Within DFT-PBEsol, Y2Pd2Pb (P4/mbm) is found to have a V/N of 21.8 Å³ per atom. Experiment gives it a volume of 21.95 Å³/atom (diffraction). Within MACE-MPA-0 (machine-learned potential), the (10-10) surface of Ta2VC3 (P-3m1) (5.4 Å film) is found to have a surface energy γ of 2.75 J/m^2. ZnHg2Te3 (Imm2) was studied in PET-OMat-S (machine-learned potential), where its isotropic shear modulus μ (Hill approximation) equals 15.89 GPa, its Young's modulus E in the Hill approximation equals 41.38 GPa, its ν (Hill average) equals 0.302, its aggregate compressional wave velocity V_P equals 2.859 km s⁻¹, its transverse elastic wave velocity in the polycrystal equals 1.522 km s⁻¹ and its Debye temperature from elastic wave velocities equals 155.9 K. An ultrathin sheet of CrTa3Te7Se was studied in DFT-r2SCAN (remark: doubtful), where its workfunction equals 4.59 eV. the TiSiN2O (0 1 0) surface (Cc) (5.8 Å film) was studied in DFT-PBEsol, where its E_vac − E_CBM equals 3.29 eV. A substitutional yttrium impurity at the lanthanum site (YLa) in lanthanum hexaboride (LaB6) (Pm-3m) (1 in 8) was studied in DFT-PBEsol, where its substitution energy E_sub equals 1.17 eV. Within r2SCAN+D3(BJ), a substitutional bismuth impurity at the tellurium site (BiTe) in Mo2W2Se7Te (Cm) (1 in 4) is found to have a cell length a of 27.21 Å, a length of lattice vector b of 3.314 Å, a cell parameter along the c axis of 5.769 Å, an avg. dopant–NN distance (3 neighbors) of 2.875 Å and a ΔV_atom/V_atom of 0.212 %. NbTaNa2O6 (P4mm) was studied in MACE-MPA-0 (machine-learned potential), where its isotropic shear modulus μ (Hill approximation) equals 64.08 GPa, its Young's modulus E in the Hill approximation equals 165.8 GPa, its elastic constant C11 equals 276.9 GPa, its elastic constant C12 equals 130.0 GPa, its elastic constant C13 equals 85.16 GPa and its elastic constant C33 equals 143.3 GPa. Within DFT-PBEsol, a substitutional chlorine impurity at the oxygen site (ClO) (site 3 of 4) in ordered Hf0.25Ti0.75O2 (P2/m) (12.5% Cl) is found to have a cell length a of 4.839 Å, a length of lattice vector b of 3.056 Å, a cell parameter along the c axis of 9.636 Å, an avg. dopant–NN distance (3 neighbors) of 2.474 Å and a ΔV_atom/V_atom of 9.064 %. the Ni2CoSi6 (1 0 0) surface (I4/mmm) (7.6 Å film) was studied in DFT-PBEsol, where its density of states within about 0.2 eV of the Fermi energy equals 0.256 states/eV per atom. Within DFT-HSE06, 2H-LiNbS2 (P63/mmc) is found to have a calculated bandgap of 1.15 eV. Within revTPSS, GST-225 (Ge2Sb2Te5) (Cm) is found to have a calculated bandgap of 0.00 eV. As measured, Ge2Sb2Te5 (amorphous) has an optical gap of 0.7 eV (Tauc gap, r = 2, approximate, Tauc plot). A neutral missing potassium atom (VK) in LaZnKH6 (P3m1) (54-atom cell, from the pure elements) was studied in DFT-r2SCAN, where its defect formation enthalpy ΔH_f equals 2.42 eV. Within HSE06@PBE, ordered In0.5Ga1.5O3 (R3) is found to have a calculated bandgap of 3.37 eV. Experimentally, In0.5Ga1.5O3 (alloy) has a band gap of 4.55 eV (film). CoFeCaP2 (I-4m2) was studied in PET-OMat-S (machine-learned potential), where its formation enthalpy equals -0.87 eV/atom. Within DFT-PBE, the zincblende cadmium telluride (1 1 0) surface (F-43m) (6.9 Å film) (remark: doubtful: it includes the strain energy of another functional's geometry) is found to have a surface energy γ of 0.21 J/m^2.